Calculated properties

ordered LiBeAs0.5P0.5 (P4/nmm) by hybrid DFT (HSE06) => calculated band gap 1.51 eV
KSrRhH6 (F-43m) by r2SCAN+rVV10 => calculated band gap 3.31 eV
CaHBr (P4/nmm) by hybrid DFT (HSE06) => calculated band gap 5.19 eV
Sb3AsO2S4 (P-1) by DD-r2SCANH with spin-orbit coupling => calculated band gap 2.03 eV
KMo3S6 (P-62m) by r2SCAN+rVV10 => calculated band gap 0.00 eV
Ba5CaC12O12N12 (R32) by hybrid DFT (HSE06) => calculated band gap 5.84 eV
IrSnAs (Pmn21) by hybrid DFT (HSE06) => calculated band gap 0.19 eV
Ga2Te2Se (Cc) by r2SCAN+rVV10 => calculated band gap 1.58 eV; vs experiment: Ga2Te2Se (defect zincblende, vacancies without long-range order, F-43m): band gap = 1.27 eV (optical transmission and reflectance)